K₃BeF₅ (I4/mcm, tetragonal); DFT-r2SCAN; average volume per atom: 15.0 Å³ per atom [measured: K3BeF5 (P4/ncc): volume 15.38 Å³/atom (diffraction)]
vanadium(III) oxyhydroxide (VO(OH)) (Pmn2₁, orthorhombic); r2SCAN+rVV10; average volume per atom: 8.1 Å³ per atom
(C4H4N2)(Br2) (C2/m); r2SCAN+D4; average volume per atom: 13.7 Å³ per atom
Mn₂O₃(OH) (Cc, monoclinic); r2SCAN+U; average volume per atom: 8.7 Å³ per atom
RbZnScF₆ (P4/nmm, tetragonal); DFT-r2SCAN; average volume per atom: 15.1 Å³ per atom
Ba2BC2N2(CN) (R3m); DFT-PBEsol; average volume per atom: 17.9 Å³ per atom
Li₂SnSe₃ (P3̄1m, trigonal); r2SCAN+rVV10; average volume per atom: 20.7 Å³ per atom [measured: Li2SnSe3 (Cc): volume 25.08 Å³/atom (173 K, diffraction)]
KLiZnCl4 (P2); r2SCANh; average volume per atom: 26.4 Å³ per atom
RbBe₂F₅ (R3, rhombohedral); r2SCAN+rVV10; average volume per atom: 14.2 Å³ per atom [measured: RbBe2F5 (P1): volume 14.31 Å³/atom (diffraction)]
Tm₂Cu₃Be (P6₃/mmc, hexagonal); DFT-r2SCAN; average volume per atom: 15.6 Å³ per atom
SrHgF₄ (I4₁/amd, tetragonal); r2SCAN+rVV10; average volume per atom: 15.0 Å³ per atom
Ba₃SnTeS₇ (P6₃, hexagonal); r2SCANh; average volume per atom: 30.8 Å³ per atom